{"formula": "tetragonal SrTiO3", "sg": "I4/mcm", "case": "H substituting for O (6-fold site), 1 in 24", "xc": "HSE06", "calculated widest gap near the Fermi level [eV]": 3.200, "calculated gap between filled and empty levels [eV]": 0.000, "lab value": "undoped SrTiO3 (perovskite, I4/mcm): band gap 3.22 eV (single crystal, 8 K, photoluminescence)"}
{"formula": "orthorhombic ordered Mo1.5W0.5CrPdN", "sg": "No. 69", "xc": "PBEsol", "density of states within about 0.4 eV of the Fermi level [states/eV per atom]": 0.963, "spin polarisation near the Fermi level [%]": 0.27, "largest spin moment on one atom [μB]": 0.401, "energy of mixing from Mo2CrPdN and W2CrPdN in the P4/mmm structure [meV/atom]": -3.240}
{"formula": "β-iron disilicide", "case": "gold substitutional on iron (site 2 of 2), 1 in 8", "xc": "LAK", "net spin moment of the cell [μB]": 3, "largest spin moment on one atom [μB]": 1.046}
{"formula": "orthorhombic Rb2PdCl3I", "sg": "No. 38", "case": "neutral chlorine vacancy (site 1 of 2), 28-atom cell", "xc": "r²SCAN", "calculated widest gap near the Fermi level [eV]": 1.793, "calculated gap between filled and empty levels [eV]": 0.560}